Calculated properties

[HSE06+D3] CdGe2I6 [P-31m]: theoretical least direct gap = 2.86 eV, theoretical band gap with spin-orbit coupling = 2.35 eV, density = 5.54 g/cm³, energy above competing phases = 5 meV/atom
[DFT-HSE06] K3GaS3 [P21/c]: theoretical least direct gap = 4.01 eV, theoretical band gap with spin-orbit coupling = 3.89 eV
[DFT-HSE06] Na6Ca3U2O12 [C2]: theoretical least direct gap = 3.79 eV
[DFT-HSE06] TlGdSe2 [R-3m]: theoretical least direct gap = 1.88 eV
[DFT-HSE06] MgGeO3 [Pbca]: theoretical least direct gap = 4.99 eV, theoretical band gap with spin-orbit coupling = 4.99 eV; vs experiment: optical gap = 5.68 eV (polycrystal, 295 K, diffuse reflectance)
[DFT-HSE06] Ho2CCl2 [R-3m] (remark: 4f levels left out): theoretical least direct gap = 1.65 eV
[DFT-HSE06] lapieite (CuNiSbS3): theoretical least direct gap = 1.35 eV
[DFT-HSE06] ZnAlPS [Pmn21]: theoretical least direct gap = 2.93 eV
[DFT-HSE06] BiScS3 [P21/m]: theoretical least direct gap = 2.34 eV
[DFT-HSE06] Cu2MgIn2S5 [C2221]: theoretical least direct gap = 1.57 eV
[DFT-HSE06] CaSn2O3 [Pnma]: theoretical least direct gap = 2.35 eV
[HSE06+D3] CuSbS2 [Pnma]: theoretical least direct gap = 1.89 eV, theoretical band gap with spin-orbit coupling = 1.70 eV, density = 5.26 g/cm³, energy above competing phases = -39 meV/atom; vs experiment: smallest direct gap = 1.41 eV (orthorhombic chalcostibite, powder, UV-VIS-NIR diffuse reflectance), band gap = 1.5 eV (direct, p-type), density = 4.95 g/cm³ (chalcostibite, natural mineral)
[DFT-HSE06] HgCd5O6 [C2/m]: theoretical least direct gap = 0.33 eV
[DFT-HSE06] Zn3SbI3 [Pm]: theoretical least direct gap = 1.89 eV
[DFT-HSE06] Cr4SnS8 [F-43m]: theoretical least direct gap = 0.90 eV
[PBE0] pyrochlore Y2Ti2O7: theoretical least direct gap = 5.30 eV, theoretical band gap with spin-orbit coupling = 5.29 eV, density = 5.02 g/cm³, energy above competing phases = -6 meV/atom; vs experiment: density = 5030 kg/m³, or 5.03 g/cm³
[r²SCAN0] chalcopyrite CuGaS2 [I-42d]: theoretical least direct gap = 3.23 eV, density = 4.40 g/cm³, energy above competing phases = -110 meV/atom; vs experiment: band gap = 2.43 eV (chalcopyrite, direct), density = 4.35 g/cm³ (gallite, calculated from X-ray cell)
[DFT-r2SCAN] MgHg2ZnSe4 [I-4]: theoretical least direct gap = 0.83 eV
[DFT-HSE06] Cu2ZnSiTe2S2 [C2]: theoretical least direct gap = 1.78 eV
[DFT-HSE06] SrCa4O5 [C2/m]: theoretical least direct gap = 5.48 eV, theoretical band gap with spin-orbit coupling = 5.15 eV, density = 3.76 g/cm³, energy above competing phases = 19 meV/atom
[DFT-HSE06] FeTiTe [F-43m]: theoretical least direct gap = 2.63 eV, theoretical band gap with spin-orbit coupling = 2.01 eV
[DFT-HSE06] BaMg2S3 [Immm]: theoretical least direct gap = 3.31 eV, density = 3.39 g/cm³, energy above competing phases = 25 meV/atom
[DFT-HSE06] BaSrZnWO6 [F-43m]: theoretical least direct gap = 4.65 eV, theoretical band gap with spin-orbit coupling = 4.52 eV, density = 7.29 g/cm³, energy above competing phases = 16 meV/atom; vs experiment: BaSrZnWO6 (Fm-3m): band gap = 3.5 eV (powder, 295 K, diffuse reflectance)
[DFT-HSE06] Cu3SnP7 [P21/m]: theoretical least direct gap = 1.25 eV